Calculated properties

ordered Sn0.5Si0.5O2 in I41md by PET-OMAD-S (machine-learned potential) => bulk modulus B_0 212 GPa
B2 CaCd by LDA => bulk modulus B_0 42 GPa
cadmium sulfide in P63/mmc by PBEsol => bulk modulus B_0 83 GPa; vs measured: CdS (P63mc): bulk modulus 62 GPa
BeZnS2 in P3m1, -1.5% equibiaxial strain in (0001) by PBEsol => bulk modulus B_0 93 GPa
TaVN in P3m1 by PBEsol => bulk modulus B_0 266 GPa
Hf2CO in P-3m1 by PBEsol => bulk modulus B_0 223 GPa
wurtzite aluminum nitride, +1% equibiaxial strain in (10-10) by PBEsol => bulk modulus B_0 192 GPa; vs measured: unstrained AlN (wurtzite, P63mc): bulk modulus 208 GPa
gamma-CuTi-type ZrAg by PET-OMAD-S (machine-learned potential) => bulk modulus B_0 110 GPa
HfNi2Sn in Fm-3m, same cell size and shape as TiNi2Sn by PBEsol => bulk modulus B_0 241 GPa
Li2InGaTe4 in I-4 by LDA => bulk modulus B_0 31 GPa
cristobalite-type BPO4 in I-4, +1.5% biaxial strain in the (110) plane by PBEsol => bulk modulus B_0 53 GPa; vs measured: BPO4 (I-4): bulk modulus 56 GPa (powder, high-pressure X-ray diffraction)
CaF2-type cobalt disilicide by PBEsol => bulk modulus B_0 196 GPa; vs measured: CoSi2 (Fm-3m): bulk modulus 158 GPa (298 K, 660 Å film on Si(100), from fitted C11 and C12, Brillouin scattering)
CuAl3 in Pm-3m by PET-OMAD-S (machine-learned potential) => bulk modulus B_0 85 GPa
TaTiAl2 in P4/mmm, superlattice, 1/1 stacking by PBEsol => bulk modulus B_0 142 GPa
zinc-blende InAs in F-43m, at 4.5 GPa by PBEsol => bulk modulus B_0 77 GPa; vs measured: InAs (F-43m) at ambient pressure: bulk modulus 58 GPa (300 K)
SnW3O8 in Immm by PBEsol => bulk modulus B_0 235 GPa
NiCu2Al3 in P4/mmm by PET-OMAD-S (machine-learned potential) => bulk modulus B_0 131 GPa
chalcopyrite GaAlAs2 in I-42d by PBEsol => bulk modulus B_0 71 GPa
ZrVSi2 in P4/mmm by PBEsol => bulk modulus B_0 126 GPa
B2 NiAl in Pm-3m by PBEsol => bulk modulus B_0 174 GPa; vs measured: bulk modulus 166 GPa
ordered CdS0.5Se0.5 in P-4m2, -2.4% equibiaxial strain in (001) by PBEsol => bulk modulus B_0 60 GPa
AlSb in F-43m by PBEsol => bulk modulus B_0 54 GPa; vs measured: bulk modulus 59.3 GPa (sphalerite, 300 K, from elastic constants, ultrasonic wave propagation)
AlInSb2 in P-4m2 by PBEsol => bulk modulus B_0 48 GPa
B2 Mg0.5Hg0.5 by PBEsol => bulk modulus B_0 56 GPa